Simulation summary

Q: What does LAK give for HfSnS4 (Imma)?
A: The enthalpy of formation is -1.13 eV per atom.

Q: What does DFT (r2SCAN) give for substitutional hafnium on the strontium site (HfSr) in cubic perovskite strontium ferrate(IV) (No. 221) (1-in-7 replacement)?
A: The lattice volume change on a per-atom basis is 1.579 %.

Task: estimate the DFT (r2SCAN) result for C5Sc8 (No. 12).
Answer: electronic density of states near the Fermi level (within about 0.4 eV) 0.505 states/eV per atom

Task: estimate the B1WC result for substitutional cadmium on the aluminum site (CdAl) in Rh2O3(II)-type alumina (1-in-16 replacement).
Answer: calculated max. energy gap near EF 5.128 eV, calculated energy gap between occupied and unoccupied states 0.893 eV, net spin magnetization integrated over the cell 1 μB and maximum spin magnetic moment on a single atom 0.220 μB
When undoped Al2O3 (R-3c) is measured, the band gap is 8.8 eV.

Q: What does DFT (r2SCAN) give for AlCuIrTi (No. 216)?
A: The lattice parameter along the a axis is 6.061 Å.

Task: estimate the DFT (r2SCAN) result for the (110) Ru5Ta4Zn surface (No. 123) (4.5 Å slab).
Answer: surface energy 2.26 J/m²

Q: What does DFT (r2SCAN) give for the neutral palladium vacancy (VPd) in BaMg4Pd (No. 51) (24-atom simulation cell, with respect to the elemental phases)?
A: The formation enthalpy is 2.13 eV.

Q: What does hybrid DFT (HSE06) give for substitutional arsenic on the oxygen site (As_{O}) in Mg2O4V (No. 227) (1-in-16 replacement)?
A: The electronic density of states near the Fermi level (within about 0.4 eV) is 0.002 states/eV per atom, the net spin magnetization integrated over the cell is 3 μB and the maximum spin magnetic moment on a single atom is 0.851 μB.

Q: What does DFT (r2SCAN) give for uranium trisilicide (No. 221)?
A: The lattice parameter along the a axis is 4.008 Å.
As measured, it has a = 4.03 Å (cubic, X-ray diffraction).

Q: What does HISS+SOC give for Bi2PbS4 (No. 166)?
A: The calculated minimum direct band gap is 0.850 eV and the hole eff. mass (directional harmonic avg.) is 0.546 m_e.

Q: What does hybrid DFT (HSE06) give for Zn substituting for Ge (4-fold site) in Sc2Ni4GaGe3 (P-4m2) (1 in 12) (remark: doubtful: it includes the strain energy of another functional's geometry)?
A: The substitutional energy is 0.78 eV.

Task: estimate the HISS result for anticotunnite lithium sulfide.
Answer: calculated minimum direct band gap 5.697 eV

Task: estimate the DFT-PBEsol result for BaSrTl2I6 (R3).
Answer: volume per atom 47.5 A^3/atom

Q: What does r²SCAN+rVV10 give for the (110) Ba2BiFeO6 surface (No. 225) (8.7 Å slab) (remark: not the ground state)?
A: The IP is 5.12 eV.

Q: What does DFT-PBEsol give for the (100) ThCr2Si2-type Ir2Si2Tb surface (8.1 Å slab)?
A: The magnetic moment per atom is 1.18 μ_B/atom.

Task: estimate the DFT-PBEsol result for substitutional silver on the palladium site (AgPd) in NiPdScSi3 (No. 12) (1-in-8 replacement).
Answer: electronic density of states near the Fermi level (within about 0.4 eV) 0.384 states/eV per atom

Q: What does SevenNet-l3i5 (machine-learned potential) give for Ag2BeSe2SiTe2 (No. 5)?
A: The enthalpy of formation is -0.28 eV per atom.

Task: estimate the PET-OMAD-S (machine-learned potential) result for AuBiCs3Rb2Sb (No. 160).
Answer: volume per atom 42.2 A^3/atom

Task: estimate the hybrid DFT (HSE06) result for O9Sr3TaTi2 (No. 164).
Answer: electronic density of states near the Fermi level (within about 0.4 eV) 0.178 states/eV per atom

Task: estimate the r²SCAN-L result for Co2Al (Cmmm).
Answer: magnetic moment per atom 0.77 μ_B/atom

Q: What does vdW-DF-cx give for CdCuSc3Si2Zn2 (No. 38)?
A: The enthalpy of formation is -0.63 eV per atom.

Task: estimate the rev-vdW-DF2 result for Sn6AsP2Se6 (C2/m).
Answer: volume per atom 24.9 A^3/atom

Q: What does DFT (r2SCAN) give for the (010) HfPdSb surface (No. 62) (4.4 Å slab)?
A: The surface energy is 0.91 J/m².

Task: estimate the DFT (LDA) result for Ba3CaN2Sb2Sr2 (No. 69).
Answer: volume per atom 28.0 A^3/atom